DFT results

zinc-blende MgS
functional: r2SCAN
volume: 22.7 Å³/atom
observed: MgS (Fm-3m): volume = 17.61 Å³/atom (diffraction)